With rVV10, we obtain for HP1-SiS$_2$ (remark: without LO-TO splitting) a highest Γ-point phonon frequency of 569 cm-1. Experiment gives SiS2 (bulk chain structure of edge-sharing tetrahedra, Ibam) a highest zone-centre phonon of 630 cm⁻¹ (Raman).
With PBEsol, we obtain for Ca$_2$Mg$_2$Au$_4$AlGa (C222) (remark: without LO-TO splitting) a highest Γ-point phonon frequency of 323 cm-1.
With LDA, we obtain for Ba$_2$LuPO$_6$ (Fm$\bar{3}$m) (remark: without LO-TO splitting) a highest Γ-point phonon frequency of 775 cm-1.
With PBEsol, we obtain for CaIrPtSi$_2$ (I$\bar{4}$m2) (remark: without LO-TO splitting) a highest Γ-point phonon frequency of 477 cm-1.